DFT results

With DFT (r2SCAN), we obtain for tetragonal La2Cu3Al4Ge (P-4m2) an enthalpy of formation of -0.48 eV/atom.
Calculations on orthorhombic Li2GeO3 (Cmc2_1) with DFT (LDA) (remark: doubtful: it includes the strain energy of another functional's geometry) yield an enthalpy of formation of -2.20 eV/atom.
Calculations on monoclinic TaNb2Se6H3 (Cm) (Cm-type order, 67% pairs of dissimilar atoms) with HSE06+D3 yield a cell parameter a of 5.875 Å, a unit cell dimension b of 10.18 Å, a unit-cell parameter c of 6.971 Å, a ρ of 7.004 g/cm³ and a mean nearest-neighbor separation of 2.286 Å.
In the lab, PdCu4 (P42/m) shows a volume of 12.44 Å³/atom (diffraction). With DFT (r2SCAN), we obtain for tetragonal PdCu4 (P4_2/m) a V/N of 12.3 A^3/atom.
With mTASK, we obtain for TiPtAu (I4mm) an electronic density of states near the Fermi level (within about 0.2 eV) of 0.367 states/eV per atom and a mean carrier speed at the Fermi energy of 5.132 10⁵ m/s.
Calculations on MnAl2PbO6 (R3) with MACE-MPA-0 (machine-learned potential) (remark: not the ground state) yield a bulk elastic modulus of 159 GPa.
With DFT-PBEsol, we obtain for orthorhombic Na2CoSe2 (Ibam) (parallel spin configuration) a V/N of 21.7 A^3/atom.
Calculations on tetragonal Nb5CuAl4 (P4/mmm) (ε_biax = +0.8% in the (110) plane) with DFT (r2SCAN) yield a lattice strain Δd/d_0 of the (110) planes of -1.349 %.
With DD-r²SCANH, we obtain for monoclinic Ba2GeSe4 (P2_1/m) (ε_biax = +3% in the (100) plane) a calculated E_g (direct) of 2.942 eV.
Calculations on trigonal CdHgSTe (P3m1) (+1.5% biaxial strain parallel to (11-20), zero out-of-plane strain) with DFT-PBEsol yield a total energy per atom referenced to zero strain of 3.934 meV/atom and an average in-plane stress (tensile positive) of 1.518 GPa.
Calculations on tetragonal La5InSe4 (I4/m) (uniaxial [110] strain of +2%) with DFT (r2SCAN) yield a unit-cell parameter c of 6.186 Å, a ρ of 6.182 g/cm³, a mean nearest-neighbor separation of 3.087 Å, a minimum distance from La to its nearest neighbors of 3.077 Å, a distance from La to its farthest first-shell neighbor of 3.187 Å and an average Poisson strain of -0.537 %.
Calculations on triclinic YSc2GaN4 (P1) (Cm-type order, 54% pairs of dissimilar atoms) with hybrid DFT (HSE06) yield a calculated E_g of 1.70 eV.
Calculations on rhombohedral ordered Zr0.75Ti0.25S2 (R-3m) (at 4 gigapascals) with HSE06+D3 yield a calculated E_g of 0.77 eV.
With DFT-PBEsol, we obtain for orthorhombic In2Al2PAs3 (Cmm2) (ε_biax = +1.5% in the (001) plane) a V/N of 25.0 A^3/atom.
Calculations on rhombohedral Y3AlO6 (R3) with WC (remark: doubtful: it includes the strain energy of another functional's geometry) yield an enthalpy of formation of -3.42 eV/atom.
Calculations on orthorhombic Fe5Al3 (Immm) with PET-OMat-S (machine-learned potential) yield a bulk elastic modulus of 138 GPa.
Calculations on orthorhombic PuCoC2 (Amm2) with DFT (LDA) yield a calculated E_g of 0.00 eV.
With DFT (r2SCAN), we obtain for hexagonal LiNi5 (P-62m) an enthalpy of formation of 0.05 eV/atom.
Calculations on Cu2TlIn5P4S4 (I-42m) with MACE-MPA-0 (machine-learned potential) yield a bulk elastic modulus of 62 GPa.
With r²SCAN+rVV10, we obtain for trigonal ZrTi2SnS8 (P3m1) a ρ of 3.628 g/cm³, a mean nearest-neighbor separation of 2.497 Å, a cell parameter a of 3.551 Å, a unit-cell parameter c of 23.57 Å and a mean distance between the zirconium site and the 6 closest atoms of 2.539 Å.
With GLLB-SC, we obtain for InAl5As3P3 (P3m1) (-0.75% uniaxial strain along [11-20]) a directionally averaged hole effective mass (harmonic mean) of 0.345 m₀.
Calculations on tetragonal SrMnAlIn2 (P4/mmm) with DFT-PBEsol (remark: not the ground state; doubtful) yield a calculated E_g of 0.00 eV.
With r²SCAN+SOC, we obtain for ZnPo (Fm-3m) an enthalpy of formation of 0.00 eV/atom.
With r²SCAN+D3(BJ), we obtain for CH7N7O4 (Pc) (+3.6% biaxial strain in the (001) plane, other dimensions held) a calculated E_g of 2.95 eV.
Calculations on monoclinic Rb2Ga2As2O (C2/m) with TASK yield an optical transition energy (median) of 5.968 eV.
Measurements on KHSe (R-3m) find a formation enthalpy of -35.9 kcal/mol (298 K). Calculations on KHSe (P21/m) with RPA@r²SCAN (remark: doubtful: it includes the strain energy of another functional's geometry) yield an enthalpy of formation of -0.82 eV/atom.
With DFT-PBEsol, we obtain for SrTiSb2O8 (C2/c) an average electron effective mass of 1.06 m₀.
Calculations on trigonal MgCdHg2S4 (P3m1) (fixed MgCdHg2Se4 cell) with PBEsol0 yield a calculated E_g (direct) of 1.393 eV.
Calculations on rhombohedral Sc4Ni3In (R-3m) with PBEsol+DMFT yield a largest long-lived d-shell local moment in the paramagnetic state of 0.093 Bohr magnetons, a max. d-shell μ_inst of 1.022 Bohr magnetons and a quasiparticle mass enhancement 1/Z of 1.169.
Calculations on RhNi7 (Fm-3m) with DFT-PBEsol yield a frequency of the lowest Γ-point optical mode (negative values denote imaginary frequencies) of 126.6 cm⁻¹.
Calculations on tetragonal Pt5AlGe (P4/mmm) with r²SCAN-L yield an enthalpy of formation of -0.53 eV/atom.
With DFT (r2SCAN), we obtain for monoclinic BaHfSb2O8 (C2/m) (ε_biax = -1.5% in the (001) plane) (remark: doubtful) a directionally averaged hole effective mass (harmonic mean) of 2.989 m₀.